SeS (space group P1) (+2% biaxial strain in the (001) plane) was studied in rev-vdW-DF2 (remark: doubtful: it relaxed to a cell whose proportions differ from the given one's by over 8%), where its computed band gap equals 1.23 eV.
Within PET-OMat-S+D3(BJ) (machine-learned potential), GaInPSb (space group P222_1) (under biaxial strain of +1% in the (001) plane) is found to have a volume of 27.3 Å³/atom.
Al5Co2Ni (space group I4mm) was studied in GGA-PBEsol, where its volume equals 12.4 Å³/atom.
Ba2FO3Tl (space group P4/nmm) was studied in r²SCAN, where its volume equals 18.4 Å³/atom.
Within r²SCAN+D3(BJ), AuC12Cl8N5O3 (space group C2) (remark: doubtful) is found to have an electron effective mass of 5.91 m_e.
Within HSE12, Mg3Pd4Ga2 (space group P-3m1) (+1.2% biaxial strain in the (0001) plane) (remark: doubtful) is found to have an energy relative to the unstrained cell of 3.347 meV/atom.
CdMg7S6Se2 (space group P3m1) (under biaxial strain of +2% in the (0001) plane) was studied in HSE06+BSE, where its refractive index at 589 nm with excitons equals 2.295.
Within r²SCAN, NaSbTe2 (space group P1) (P1 order with 58% unlike pairs) is found to have a volume of 32.7 Å³/atom.
perovskite F3KZn (under biaxial strain of +2.4% in the (110) plane) was studied in r²SCAN (remark: doubtful), where its hole mass (harmonic mean over directions) equals 1.158 m_e.
Within vdW-DF-C09, CuNb8 (space group I4/mmm) is found to have a density of states within about 0.2 eV of the Fermi level of 1.042 states/eV per atom.
Al6CuPtRu (space group P4mm) was studied in GGA-PBEsol, where its formation energy equals -0.38 eV/atom.
Within PET-OMat-S (machine-learned potential), PtSnU (space group P-62m) (uniaxial strain ε = +1% along [1-100]) is found to have a volume of 22.3 Å³/atom. As measured, unstrained PtSnU (F-43m) has a volume of 24.14 Å³/atom (diffraction).
Ba3Mn2O7 (space group Imm2) was studied in LAK, where its magnetic moment equals 0.50 μB/atom.
Within r²SCAN, WC-type CMo is found to have a volume of 10.4 Å³/atom.
Mo3WO12 (space group Cm) was studied in r²SCAN+rVV10, where its median energy of the optical transitions equals 5.984 eV.
C5CrSi3W (space group P3m1) was studied in GGA-PBEsol, where its formation energy equals 0.18 eV/atom.